| crystal | space group | experiment | functional | result |
|---|---|---|---|---|
| La4CBiSb | No. 63 | - | r2SCAN+rVV10 | bandgap calculated with spin–orbit coupling (SOC) 0.00 eV |
| InSr4Si | No. 15 | - | r2SCAN | Sr 4d contribution to N(E_F) in states per eV per Sr atom 0.20; In 5s contribution to N(E_F) in states per eV per In atom 0.006; In 5p contribution to N(E_F) in states per eV per In atom 0.72; Si 3p contribution to N(E_F) in states per eV per Si atom 0.30 |
| Pd2TaTi | No. 123 | - | r2SCAN | spectral width of the hyperbolic regime 0.00 eV; mean imaginary part of the interband dielectric function from 800 to 2500 nm 40 |
| K3Dy2TmSe6 | C2/m | - | r2SCAN+rVV10 | a-axis hole mass m_h,a 0.49 m0; hole effective mass along the b axis 0.49 m0; effective hole mass along the ab-plane normal 3.0 m0 |
| K8As2Se | No. 71 | - | r2SCAN+rVV10 | a-axis hole mass m_h,a 2.9 m0; effective mass of holes in the c direction 5.3 m0; hole effective mass along the b axis 6.6 m0 |
| Ag2CeLaSb4 | No. 99 | - | r2SCAN+rVV10 | Drude plasma energy ħΩ_p 3.58 eV; root mean square (RMS) electron velocity on the Fermi surface 5.33 ×10⁵ m/s; bulk resistivity × electron mean free path 33.0 ×10⁻¹⁶ Ω m²; lowest plasma frequency ω_p 0.91 eV; largest principal value of ω_p 4.33 eV; ρλ along the most favorable axis 23.2 ×10⁻¹⁶ Ω m² |
| Ti5Te6Se2 | No. 12 | - | r2SCAN+rVV10 | bandgap calculated with spin–orbit coupling (SOC) 0.00 eV |
| zinc-blende indium phosphide | No. 216 | - | r2SCAN+rVV10 | avg. Bader vol. (In) 21.4 Å3; avg. Bader vol. (P) 29.6 Å3 |
| Al2Ga5Mg2 | No. 2 | - | r2SCAN | Drude plasma energy ħΩ_p 7.81 eV; root mean square (RMS) electron velocity on the Fermi surface 11.6 ×10⁵ m/s; bulk resistivity × electron mean free path 9.81 ×10⁻¹⁶ Ω m²; lowest plasma frequency ω_p 5.85 eV; largest principal value of ω_p 8.91 eV; ρλ along the most favorable axis 7.63 ×10⁻¹⁶ Ω m² |
| SnZn4Au4 | No. 87 | - | r2SCAN | Zn–Zn nearest-neighbor distance 2.57 Å; nearest-neighbour bond length d(Au–Zn) 2.60 Å; nearest-neighbour bond length d(Zn–Sn) 3.02 Å |
| AgPtBa2 | No. 38 | - | r2SCAN | ΔE_f -0.6 eV atom⁻¹ |
| cadmium hypophosphite | No. 15 | - | r2SCAN+rVV10 | mean atoms-in-molecules (AIM) charge on Cd 1.47 e; mean atoms-in-molecules (AIM) charge on H -0.57 e; mean atoms-in-molecules (AIM) charge on P 3.43 e; mean atoms-in-molecules (AIM) charge on O -1.51 e |
| HfMgNa2O4 | No. 10 | - | r2SCAN shifted to the HSE06 gap | direct absorption edge (α = 1 μm⁻¹) 5.89 eV; calculated absorption edge offset above E_g 0.20 eV; direct absorption edge (α = 10 μm⁻¹) 6.83 eV; α_direct at λ = 589 nm 0.00 per μm; limiting efficiency of a 0.5-micrometre-thick solar cell based on the direct absorption spectrum 0.0 % |
| Sr(IO3)2·H2O | No. 15 | - | r2SCAN | electron effective mass 0.96 m0 |
| V2ZrSrO8 | No. 164 | - | r2SCAN shifted to the HSE06 gap | n(E ⊥ c) at 589 nm 1.97; index of refraction for c-polarized light (589 nm) 2.05 |
| CaMg7Al5 | Imm2 | - | r2SCAN | volume-normalized absorption cross section of a small nanosphere in water (400–700 nm) 8.2 μm²/μm³; volume-normalized absorption cross section of a small nanosphere in water (700–1350 nm) 2.0 μm²/μm³ |
| CrHfSi | No. 129 | - | r2SCAN | magnitude of m_s(Cr) with SOC 2.76 Bohr magnetons |
| CaCoRuAs2 | I-4m2 | - | r2SCAN | L* value 76; color coordinate a* -2; CIE b* 11; C*_ab 11 |
| RhLa3Se2 | No. 139 | - | r2SCAN+rVV10 | stiffness matrix element C11 91.8 GPa; stiffness matrix element C12 59.7 GPa; stiffness matrix element C13 39.9 GPa; stiffness matrix element C33 163 GPa; stiffness matrix element C44 26.8 GPa; stiffness matrix element C66 53.6 GPa |
| LaGa2Al | C2/m | - | r2SCAN | imaginary dielectric function ε_2 (interband only) at 0.5 eV 50; imaginary dielectric function ε_2 (interband only) at 0.75 eV 35; imaginary dielectric function ε_2 (interband only) at 1 eV 34; imaginary dielectric function ε_2 (interband only) at 1.25 eV 31; imaginary dielectric function ε_2 (interband only) at 1.5 eV 28; imaginary dielectric function ε_2 (interband only) at 2 eV 26 |
| VSbSe | No. 12 | - | r2SCAN+rVV10 | density of states at the Fermi level with spin-orbit coupling 0.40 per eV per atom |
| Cs2Li4BiSb | Pmm2 | - | r2SCAN+rVV10 | electron effective mass 0.24 m0 |
| C2H6N2S | No. 2 | volume 10.06 Å³/atom (100 K, diffraction) | r2SCAN+rVV10 | V/N 10 Å³/atom |
| Y6CTe3S2 | C2/m | - | r2SCAN | stiffness matrix element C11 146 GPa; stiffness matrix element C12 37.2 GPa; stiffness matrix element C13 53.3 GPa; stiffness matrix element C22 145 GPa; stiffness matrix element C23 52.8 GPa; stiffness matrix element C33 141 GPa |